Calculated properties

Task: estimate the GGA-PBEsol result for Si2TiW (space group Pmc2_1, No. 26).
Answer: unit cell dimension a 3.924 Å, b-axis lattice constant 4.816 Å, c 5.992 Å, ρ 8.442 g/cc, mean NN distance 2.484 Å and minimum distance from W to its nearest neighbors 2.505 Å

Q: What does r²SCAN give for Ta2VC3 (space group Immm)?
A: The unit cell dimension a is 3.100 Å, the b-axis lattice constant is 4.387 Å, the c is 9.291 Å, the ρ is 11.80 g/cc, the mean NN distance is 2.171 Å and the minimum distance from V to its nearest neighbors is 2.165 Å.

Task: estimate the GGA-PBE result for ordered Cd0.5Hg0.5S0.5Te0.25Se0.25 (space group Pm, No. 6) (+0.8% uniaxial strain parallel to [001]).
Answer: unit cell dimension a 7.596 Å, b-axis lattice constant 4.366 Å, c 7.673 Å, ρ 6.223 g/cc, mean NN distance 2.642 Å and minimum distance from Se to its nearest neighbors 2.688 Å

Q: What does GGA-PBEsol give for Ga7AlN8 (space group P3m1) (+1% biaxial strain in the (0001) plane)?
A: The unit cell dimension a is 3.204 Å, the c is 20.55 Å, the ρ is 5.699 g/cc, the mean NN distance is 1.945 Å, the minimum distance from Al to its nearest neighbors is 1.897 Å and the longest Al–X distance (X = first-shell neighbor) is 1.933 Å.

Q: What does GGA-PBE give for ordered InSe0.125S0.125Te0.75 (space group Cmm2, No. 35) (+3% uniaxial strain parallel to [001])?
A: The unit cell dimension a is 7.102 Å, the b-axis lattice constant is 11.99 Å, the c is 12.46 Å, the ρ is 5.616 g/cc, the mean NN distance is 2.931 Å and the minimum distance from Te to its nearest neighbors is 2.849 Å.

Task: estimate the GGA-PBEsol result for BaEuNi4P4 (space group C2/m, No. 12).
Answer: unit cell dimension a 11.67 Å, b-axis lattice constant 3.863 Å, c 7.746 Å, ρ 6.527 g/cc, mean NN distance 2.399 Å and cell angle beta (conventional cell) 109.2 degrees

Task: estimate the GGA-PBE result for a two-dimensional (2D) nanosheet of BiSb5Te9.
Answer: unit cell dimension a 4.329 Å, b-axis lattice constant 22.54 Å, mean NN distance 3.052 Å, thickness between the outermost atoms 7.493 Å, minimum distance from Sb to its nearest neighbors 2.995 Å and longest Sb–X distance (X = first-shell neighbor) 3.231 Å

Q: What does GGA-PBEsol give for BiMgO5V (space group P2_1/c, No. 14) ((001) in-plane biaxial strain of +2.4%)?
A: The unit cell dimension a is 5.441 Å, the b-axis lattice constant is 11.82 Å, the c is 7.758 Å, the ρ is 5.304 g/cc, the mean NN distance is 1.857 Å and the minimum distance from V to its nearest neighbors is 1.689 Å.
Experimentally, BiMgO5V (P21/c) has a = 5.305 Å (single crystal, single-crystal X-ray diffraction, on the paper's own axes). Experimentally, unstrained BiMgO5V (P21/c) has a density of 5.455 g/cm³ (powder, calculated from X-ray cell, X-ray diffraction).

Task: estimate the GGA-PBE result for ordered GaP0.2As0.4Sb0.4 (space group R3m, No. 160) (at 1.5 GPa).
Answer: unit cell dimension a 4.127 Å, c 50.66 Å, ρ 5.154 g/cc, mean NN distance 2.476 Å, minimum distance from As to its nearest neighbors 2.461 Å and longest As–X distance (X = first-shell neighbor) 2.510 Å

Q: What does LDA give for HfN4Nb2Ta (space group Pmm2, No. 25) ((001) in-plane biaxial strain of -0.5%)?
A: The unit cell dimension a is 2.960 Å, the b-axis lattice constant is 5.438 Å, the c is 5.174 Å, the ρ is 11.99 g/cc, the mean NN distance is 2.175 Å and the minimum distance from Nb to its nearest neighbors is 2.180 Å.

Task: estimate the GGA-PBEsol result for ordered In0.4Ga0.6As (space group R3m, No. 160).
Answer: unit cell dimension a 4.123 Å, c 50.65 Å, ρ 5.434 g/cc, mean NN distance 2.484 Å, minimum distance from In to its nearest neighbors 2.578 Å and longest In–X distance (X = first-shell neighbor) 2.631 Å

Q: What does GGA-PBE give for NaMnAsO4 (space group Pnma) (remark: not the ground state)?
A: The unit cell dimension a is 10.90 Å, the b-axis lattice constant is 6.478 Å, the c is 5.233 Å, the ρ is 3.896 g/cc and the mean NN distance is 1.866 Å.
Experiment gives NaMnAsO4 (Pnma) a = 10.853, b = 6.383, c = 5.157 Å (diffraction, on the paper's own axes).

Q: What does PBE+D3(BJ) give for BeSeTeZn (space group Pmm2, No. 25) ((100) in-plane biaxial strain of +1.2%)?
A: The unit cell dimension a is 3.922 Å, the b-axis lattice constant is 4.006 Å, the c is 5.788 Å, the ρ is 5.131 g/cc, the mean NN distance is 2.467 Å and the minimum distance from Se to its nearest neighbors is 2.425 Å.

Task: estimate the GGA-PBEsol result for InGaSeTe (space group Ima2) (+2% biaxial strain in the (001) plane).
Answer: unit cell dimension a 6.581 Å, b-axis lattice constant 8.299 Å, c 7.996 Å, ρ 5.949 g/cc, mean NN distance 2.714 Å and minimum distance from Ga to its nearest neighbors 2.453 Å

Q: What does GGA-PBE give for CdCu2O4Sn (space group C2/m, No. 12)?
A: The unit cell dimension a is 11.92 Å, the b-axis lattice constant is 3.293 Å, the c is 5.987 Å, the ρ is 6.065 g/cc, the mean NN distance is 1.944 Å and the cell angle beta (conventional cell) is 100.5 degrees.

Q: What does GGA-PBEsol give for FLaMg2Te3 (space group P-6m2, No. 187) ((0001) in-plane biaxial strain of +2.4%)?
A: The unit cell dimension a is 4.324 Å, the c is 11.04 Å, the ρ is 5.473 g/cc, the mean NN distance is 2.836 Å, the minimum distance from Mg to its nearest neighbors is 2.963 Å and the longest Mg–X distance (X = first-shell neighbor) is 3.009 Å.